DFT results

At the r2SCAN level, MoAlSi (Fdd2, No. 43) shows a formation energy of -0.39 eV per atom.
According to r2SCAN, Ti₂Fe₂Co₂InSn (R-3m, No. 166) has a formation energy of -0.18 eV per atom.
At the r2SCAN level, Mg₇Au (Im-3m, No. 229) shows a density of 3.73 g/cm³, an energy above competing phases of 101 meV/atom, a cohesive energy of 2.04 eV/atom and a states at Fermi level of 0.30 per eV per atom.
At the r2SCAN+D4 level, AgAuS (P2₁/m, No. 11) shows a net magnetic moment of 0.00 μB per atom.
According to r2SCAN+rVV10, SrCu2S2 (P-3m1) has a density of 5.07 g/cm³, an energy above competing phases of 37 meV/atom and a cohesive energy of 4.36 eV/atom.
At the r2SCANh level, Pb₂YF₇ (P1, No. 1) shows a net magnetic moment of 0.00 μB per atom.
At the r2SCAN+rVV10 level, ScMnRh2 (Fm-3m) shows a net magnetic moment of 1.11 μB per atom.
According to r2SCAN, Sr(BF₄)F (P2₁, No. 4) has a density of 3.00 g/cm³ and a cohesive energy of 5.38 eV/atom.
At the PBE0 level, zabuyelite (Li₂CO₃) shows a computed band gap of 8.06 eV. Experimentally, Li2CO3 (C2/c) has an optical gap of 7.5 eV (roughly, between 7.1 and 7.6 eV by the onset's assumed shape, at 295 K, by reflection electron energy loss spectroscopy).
According to r2SCAN, NaPd₂Sb₂ (I4/mmm, No. 139) has a net magnetic moment of 0.00 μB per atom.
According to r2SCAN+rVV10, Cs₆Te₂BrCl (P-3m1, No. 164) has a density of 4.35 g/cm³ and a cohesive energy of 2.84 eV/atom.
At the r2SCAN with spin-orbit coupling level, Ba₂Ge (Pnma, No. 62) shows a spin splitting at the valence edge in r2SCAN of 0.000 meV, a Rashba coefficient of the valence edge in r2SCAN of 0.00 eV Å, a spin splitting at the conduction edge in r2SCAN of 0.000 meV, a Rashba coefficient of the conduction edge in r2SCAN of 0.00 eV Å and a valley splitting of the valence edge in r2SCAN of 0.000 meV.